Simulation summary

Task: estimate the GGA-PBEsol result for Cd5HgS3Se3 (Cm) (+2% biaxial strain in the (001) plane).
Answer: length of lattice vector a 15.90 Å, lattice parameter b 4.311 Å, lattice constant c 9.814 Å, volumetric mass density 5.622 g/cm^3, mean distance to the closest neighbouring atom 2.569 Å and smallest first-neighbour distance of selenium 2.626 Å

Q: What does GGA-PBEsol give for NaLiS2 (P3m1) (+1.5% biaxial strain in the (0001) plane)?
A: The length of lattice vector a is 4.284 Å, the lattice constant c is 9.791 Å, the volumetric mass density is 2.007 g/cm^3, the mean distance to the closest neighbouring atom is 2.457 Å, the smallest first-neighbour distance of sodium is 2.700 Å and the distance from sodium to the furthest atom in its first coordination sphere is 2.885 Å.

Q: What does GGA-PBE give for Ba2Ti2N3F3 (No. 8) ((010) in-plane biaxial strain of +0.8%)?
A: The length of lattice vector a is 5.849 Å, the lattice parameter b is 5.795 Å, the lattice constant c is 9.037 Å, the volumetric mass density is 5.090 g/cm^3, the mean distance to the closest neighbouring atom is 2.113 Å and the smallest first-neighbour distance of fluorine is 2.075 Å.

Q: What does r²SCAN give for CdMg4O5 (I-4m2) (+0.8% biaxial strain in the (001) plane)?
A: The length of lattice vector a is 3.313 Å, the lattice constant c is 23.14 Å, the volumetric mass density is 3.788 g/cm^3, the mean distance to the closest neighbouring atom is 2.000 Å, the smallest first-neighbour distance of magnesium is 1.972 Å and the distance from magnesium to the furthest atom in its first coordination sphere is 1.985 Å.

Task: estimate the PBE+U result for CaCoCrO4 (Pnma).
Answer: length of lattice vector a 9.032 Å, lattice parameter b 2.978 Å and lattice constant c 10.56 Å

Q: What does GGA-PBEsol give for CuAu-ordered In0.5Ga0.5Sb (No. 115) (+1% strain applied along the [110] axis)?
A: The length of lattice vector a is 4.482 Å, the lattice constant c is 6.305 Å, the volumetric mass density is 5.614 g/cm^3, the mean distance to the closest neighbouring atom is 2.710 Å, the smallest first-neighbour distance of antimony is 2.679 Å and the distance from antimony to the furthest atom in its first coordination sphere is 2.803 Å.

Q: What does GGA-PBEsol give for In2AlAsSb2 (No. 119)?
A: The length of lattice vector a is 4.423 Å, the lattice constant c is 18.79 Å, the volumetric mass density is 5.195 g/cm^3 and the mean distance to the closest neighbouring atom is 2.669 Å.

Task: estimate the r²SCAN result for cobalt triantimonide skutterudite.
Answer: length of lattice vector a 9.051 Å, volumetric mass density 7.601 g/cm^3, mean distance to the closest neighbouring atom 2.525 Å, smallest first-neighbour distance of antimony 2.525 Å and distance from antimony to the furthest atom in its first coordination sphere 2.525 Å
As measured, CoSb3 (Im-3) has a = 9.04 Å (skutterudite) and a density of 7.64 g/cm³ (skutterudite).

Task: estimate the GGA-PBE result for HfFeSi2 (Immm).
Answer: length of lattice vector a 5.143 Å, lattice parameter b 7.702 Å and lattice constant c 16.95 Å

Task: estimate the r²SCAN result for ordered TaAs0.5P0.5 (No. 44) ((001) in-plane biaxial strain of -1%).
Answer: length of lattice vector a 3.331 Å, lattice parameter b 3.368 Å, lattice constant c 11.69 Å, volumetric mass density 11.85 g/cm^3, mean distance to the closest neighbouring atom 2.541 Å and smallest first-neighbour distance of phosphorus 2.518 Å

Q: What does GGA-PBE give for aluminum indium oxide (AlInO3) (No. 167) ((0001) in-plane biaxial strain of +1%)?
A: The length of lattice vector a is 5.283 Å, the lattice constant c is 12.94 Å, the volumetric mass density is 6.045 g/cm^3, the mean distance to the closest neighbouring atom is 1.976 Å, the smallest first-neighbour distance of aluminum is 1.944 Å and the distance from aluminum to the furthest atom in its first coordination sphere is 1.944 Å.

Q: What does GGA-PBEsol give for ordered Ga0.125Al0.875N (No. 25)?
A: The length of lattice vector a is 3.107 Å, the lattice parameter b is 6.213 Å, the lattice constant c is 8.779 Å, the volumetric mass density is 3.632 g/cm^3, the mean distance to the closest neighbouring atom is 1.896 Å and the smallest first-neighbour distance of gallium is 1.937 Å.

Q: What does GGA-PBEsol give for ordered Ta0.5Nb0.5HfSi2 (No. 47)?
A: The length of lattice vector a is 3.673 Å, the lattice parameter b is 4.656 Å, the lattice constant c is 7.574 Å, the volumetric mass density is 9.526 g/cm^3 and the mean distance to the closest neighbouring atom is 2.620 Å.

Q: What does PBE+D3(BJ) give for zirconium vanadium sulfide (ZrVS4) (No. 164)?
A: The length of lattice vector a is 3.448 Å, the lattice constant c is 11.10 Å, the volumetric mass density is 3.931 g/cm^3, the mean distance to the closest neighbouring atom is 2.461 Å, the smallest first-neighbour distance of zirconium is 2.522 Å and the distance from zirconium to the furthest atom in its first coordination sphere is 2.522 Å.

Q: What does GGA-PBE give for HfZr4Ti3Si8 (Pm)?
A: The length of lattice vector a is 6.833 Å, the lattice parameter b is 3.741 Å, the lattice constant c is 10.43 Å, the volumetric mass density is 5.682 g/cm^3, the mean distance to the closest neighbouring atom is 2.558 Å and the conventional-cell β is 90.23 °.

Task: estimate the GGA-PBE result for spinel cobalt rhodite.
Answer: length of lattice vector a 8.556 Å, volumetric mass density 6.971 g/cm^3, mean distance to the closest neighbouring atom 2.007 Å, smallest first-neighbour distance of cobalt 1.984 Å and distance from cobalt to the furthest atom in its first coordination sphere 1.984 Å
Measurements on it find a = 8.495 Å (powder, diffraction).